How well do first-principles methods describe SrTi(PO4)2 (C2/c)?

### Density
| source | value | notes |
|---|---|---|
| DFT-r2SCAN | 3.47 g/cm³ | calculated |
| r²SCAN+rVV10 | 3.53 g/cm³ | calculated |
| DFT-HSE06 | 3.43 g/cm³ | calculated |
| experiment | 3.492 g/cm³ | single crystal, 298 K, X-ray density, single-crystal X-ray diffraction |

### Volume
| source | value | notes |
|---|---|---|
| r²SCAN+rVV10 | 12.75 Å³/atom | calculated |
| DFT-HSE06 | 13.11 Å³/atom | calculated |
| DFT-PBEsol | 13.05 Å³/atom | calculated |
| SevenNet-0+D3(BJ) (machine-learned potential) | 12.96 Å³/atom | calculated |
| DFT-r2SCAN | 12.99 Å³/atom | calculated |
| experiment | 12.90 Å³/atom | 293 K, diffraction |